SnSe (tin selenide) in P6̄m2, no. 187 by MS1 -> E_form -0.22 eV atom⁻¹; vs experiment: SnSe (SOL-B): formation enthalpy -22.6 kcal/mol (298 K)
C12H8AgN5S3 in C2 by rVV10 (remark: doubtful: it relaxed to a cell whose proportions differ from the given one's by over 8%) -> E_form 0.09 eV atom⁻¹
Cs2SeCl2Br4 in I4/mmm by DFT (r2SCAN) -> average volume per atom 34.3 Å3/atom
Sc₆MnGeN in F4̄3m, no. 216 by PBEsol+SOC -> D(E) averaged from about 0.2 eV below to about 0.2 eV above EF 0.979 states/eV per atom, largest local spin magnetic moment μ_spin 3.454 μ_B, maximum on-site orbital magnetic moment (absolute value) 0.015 μ_B
Si₅C₃ in P4̄m2, no. 115 by DFT (PBEsol) -> average volume per atom 13.1 Å3/atom
LiCrO₂ (lithium chromium oxide) in C2/m, no. 12, +1.5% biaxial strain in the (001) plane by DFT (PBEsol) -> average volume per atom 8.7 Å3/atom; vs experiment: unstrained LiCrO2 (R-3m): volume 8.76 Å³/atom (diffraction)
Cs₄Ag₂PBi in Amm2, no. 38 by MACE-MPA-0 (machine-learned potential) -> minimum optical phonon frequency ω_min at the Γ point (imaginary modes negative) 18.23 cm^-1
NbRu₂Al₆ in Fmmm, no. 69 by PET-OMat-S (machine-learned potential) -> E_form -0.43 eV atom⁻¹
Ti₂AlC MAX phase, +1% uniaxial strain along [0001] by DFT (r2SCAN) -> a 3.050 angstrom, c 13.85 angstrom, mass per unit volume 4.009 g/cm³, avg. NN distance rNN 2.304 angstrom, smallest first-neighbour distance of aluminum 2.907 angstrom, distance from Al to its farthest first-shell neighbor 3.050 angstrom; vs experiment: unstrained Ti2AlC (MAX phase, P63/mmc): a = 3.04, c = 13.6 Å; unstrained Ti2AlC (P63/mmc): density 4 g/cm³ (polycrystal, 298 K)
ordered Ga₀.₄Al₀.₆P in R3m, no. 160, +3.6% uniaxial strain along [11-20] by DFT (LDA) -> harmonic mean of the directional hole effective masses 0.262 m₀
LaZrO₂ in R3̄m, no. 166 by DFT (PBEsol) -> average volume per atom 13.8 Å3/atom
In₃PBi₂ in P4/mmm, no. 123 by DFT (PBEsol) -> minimum optical phonon frequency ω_min at the Γ point (imaginary modes negative) 22.39 cm^-1